DFT results

## Lu2GeSiO7 [#8]
HSE06 hybrid DFT results
a-axis lattice constant: 6.824 Å
b: 8.964 Å
lattice constant c: 4.845 Å

## Cd2STe [P3m1], neutral Te-on-Cd antisite (site 4 of 6), 36-atom cell
HSE06 hybrid DFT results
calculated width of the largest electronic gap close to EF: 1.031 eV
calculated energy gap between occupied and unoccupied states: 1.031 eV

## Fe [#225], substitutional lithium, 1 in 27
TM results
DOS within ~0.4 eV of EF: 1.187 states/eV per atom
spin polarization ratio near the Fermi energy: 15.73 %
maximum site-projected spin moment: 1.195 Bohr magnetons

## intermetallic MnAl5 (10-10) surface [#189], 4.0 Å film
DFT-LDA results
maximum site-projected spin moment: 2.087 Bohr magnetons

## L12 SnPt3 (3 1 1) surface [#221], 6.0 Å film
r2SCAN+D3(BJ)-ATM+SOC results
work function: 4.9 eV

## lanthanum chromium sulfide LaCrS3 [#62], (0 0 1)-oriented surface, 13.0 Å film
HSE06 hybrid DFT results
maximum site-projected spin moment: 3.014 Bohr magnetons

## intermetallic Ta3In [#123]
SG4 results
DOS within ~0.2 eV of EF: 0.556 states/eV per atom
average Fermi velocity: 3.753 10⁵ m/s
G_VRH: 81.97 GPa
Hill Young's modulus EH: 211.9 GPa
C11: 255.7 GPa
C12: 153.1 GPa

## B20 NiSi [#198], germanium incorporated on the silicon sublattice, 1 in 16
optB88-vdW results
DOS within ~0.4 eV of EF: 0.363 states/eV per atom

## cubic Laves phase Rh2Pu, neutral vacancy on the plutonium sublattice, 24-atom cell, Pu-rich
AM05 results
remark: doubtful: it includes the strain energy of another functional's geometry
defect formation enthalpy ΔHf: 3.4 eV

## NbRb2Cl4Br2 [#139]
PET-OMat-S (machine-learned potential) results
formation energy from the elements: -1.7 eV atom⁻¹

## strontium calcium yttrium oxide Sr3CaY2O6 [#8]
MACE-MPA-0 (machine-learned potential) results
G_VRH: 54.79 GPa
Hill Young's modulus EH: 131.7 GPa
ω_max(Γ) of the simulation cell: 324.0 cm⁻¹
excess enthalpy over a mechanical mixture of P-3m1 Ca2YO3 and P-3m1 Sr2YO3: 4.986 meV per atom
Poisson's ratio (Hill): 0.202
longitudinal sound velocity vl (polycrystalline): 5.460 km s⁻¹

## potassium rhodium fluoride KRhF6, (11-20)-cut slab, about 8 Å thick, with Cl for the outermost F
r2SCAN meta-GGA results
ionisation energy: 7.1 eV

## silver cadmium gallium sulfide AgCd2GaS4 [#31]
optB86b-vdW results
calculated width of the largest electronic gap close to EF: 1.047 eV
calculated energy gap between occupied and unoccupied states: 1.047 eV
experiment: band gap 2.28 eV (single crystal, 297 K, optical absorption edge)

## Ti3AuAl2 [Cmmm]
EAM (force field) results
V/N: 18 Å³ per atom

## PtPdS4 [P21/c]
revPBE0 results
calculated width of the largest electronic gap close to EF: 2.025 eV
calculated energy gap between occupied and unoccupied states: 2.025 eV

## V5Au [Cmmm], (100) surface, 4.4 Å film
r2SCAN meta-GGA results
work function: 4.5 eV